{"compound": "In2GaAlAs4", "space_group": "Cm", "method": "r²SCAN", "remark": "without LO-TO splitting", "top zone-centre optical mode [1/cm]": 350}
{"compound": "demicheleite-(I) (BiSI)", "system": "+3% strain along the [010] axis, no transverse cell relaxation", "observed": "BiSI (Pnma): highest zone-centre phonon 284 cm⁻¹ (film, Raman)", "method": "PBE+D3(BJ)", "remark": "without LO-TO splitting", "top zone-centre optical mode [1/cm]": 283}
{"compound": "Pb3O2Se", "space_group": "I4/mmm, #139", "method": "GGA-PBEsol", "remark": "without LO-TO splitting", "top zone-centre optical mode [1/cm]": 265}
{"compound": "InGa2P2Sb", "space_group": "Imm2, #44", "method": "PET-OMat-S (machine-learned potential)", "remark": "without LO-TO splitting", "top zone-centre optical mode [1/cm]": 337}
{"compound": "GaTe", "system": "ultrathin sheet, +1.2% in-plane biaxial strain", "method": "LDA", "remark": "without LO-TO splitting", "top zone-centre optical mode [1/cm]": 292}
{"compound": "GaAl2N3", "space_group": "P3m1, #156", "method": "GGA-PBEsol", "remark": "without LO-TO splitting", "top zone-centre optical mode [1/cm]": 773}
{"compound": "B1 YS", "method": "GGA-PBEsol", "remark": "without LO-TO splitting", "top zone-centre optical mode [1/cm]": 300}
{"compound": "Pb6ZnSe7", "space_group": "R-3m", "method": "GFN1-xTB (tight binding)", "remark": "without LO-TO splitting", "top zone-centre optical mode [1/cm]": 190}
{"compound": "Li2H", "space_group": "P-3m1, #164", "method": "SevenNet-0 (machine-learned potential)", "remark": "without LO-TO splitting", "top zone-centre optical mode [1/cm]": 611}
{"compound": "WGe2", "space_group": "I4/mmm, #139", "system": "biaxially strained by +0.5% in the (100) plane", "method": "GGA-PBE", "remark": "without LO-TO splitting", "top zone-centre optical mode [1/cm]": 256}
{"compound": "cubic SrTiO3", "space_group": "Pm-3m", "system": "on the lattice of BaTiO3", "observed": "unstrained SrTiO3 (cubic perovskite, Pm-3m): highest zone-centre phonon 546 cm⁻¹ (earlier experimental reports)", "method": "GGA-PBE", "remark": "without LO-TO splitting", "top zone-centre optical mode [1/cm]": 456}
{"compound": "B2 AlRu", "system": "lattice fixed to that of TiRu", "method": "PET-OMat-S (machine-learned potential)", "remark": "without LO-TO splitting", "top zone-centre optical mode [1/cm]": 259}